* Mg3Au2Al5 (space group P-1): DFT (r2SCAN) computed electronic band gap 0.00 eV
* Ti4Mn4Al (space group I4mm): DFT (r2SCAN) computed electronic band gap 0.00 eV
* Zr2SnSe5 (space group P3m1): r2SCAN+rVV10 computed electronic band gap 0.05 eV
* ScSi2O6 (space group P3): DFT (r2SCAN) computed electronic band gap 2.99 eV
* ZnNi3S4 (space group Pca21): r2SCAN+rVV10 computed electronic band gap 0.00 eV
* BaLaSbO5 (space group P21/c), no spin: DFT (r2SCAN) computed electronic band gap 3.61 eV
* SrCaVWO6 (space group P-1): hybrid DFT (HSE06) computed electronic band gap 1.31 eV
* Cr2WSe5 (space group C2/m): r2SCAN+rVV10 computed electronic band gap 0.00 eV
* Na21MgZr12O35(NO2) (space group Pm): hybrid DFT (HSE06) computed electronic band gap 4.37 eV
* Zn2Sb2S5 (space group P63/mmc): r2SCAN+rVV10 computed electronic band gap 0.39 eV
* Re4IrC (space group Pmm2): DFT (r2SCAN) computed electronic band gap 0.00 eV
* ordered BeIn0.75Al0.25BS4 (space group P-4): hybrid DFT (HSE06) computed electronic band gap 3.10 eV
* Ni3RuSb3 (space group Cc): r2SCAN+rVV10 computed electronic band gap 0.00 eV
* omega-phase titanium: DFT (r2SCAN) computed electronic band gap 0.00 eV [experiment: Ti (P63/mmc): band gap = 0 eV (a metal, no gap)]
* GeTaS4 (space group P2_1/m): r2SCAN+rVV10 computed electronic band gap 0.00 eV
* ordered IrAs0.5P1.5 (space group P2_1): hybrid DFT (HSE06) computed electronic band gap 1.26 eV
* alpha-SnO (space group P4/nmm): hybrid DFT (HSE06) computed electronic band gap 0.27 eV [experiment: band gap = 0.7 eV (indirect, optical absorption)]
* Ca3PaHf3TaO14 (space group R-3m): hybrid DFT (HSE06) computed electronic band gap 4.59 eV
* CdBr2Cl3 (space group P1): DD-r2SCANH with spin-orbit coupling computed electronic band gap 3.26 eV
* LiAlTiO4 (space group Imma): hybrid DFT (HSE06) computed electronic band gap 4.34 eV
* GaGeAs2 (space group Cm): hybrid DFT (HSE06) computed electronic band gap 1.12 eV
* Al2BiAs (space group I-42d): r2SCAN+rVV10 computed electronic band gap 1.21 eV
* Rb2MgSnTe4 (space group I-42m): G0W0 with spin-orbit coupling computed electronic band gap 2.11 eV
* SrCoO2F (space group Imma): r2SCAN+U computed electronic band gap 0.00 eV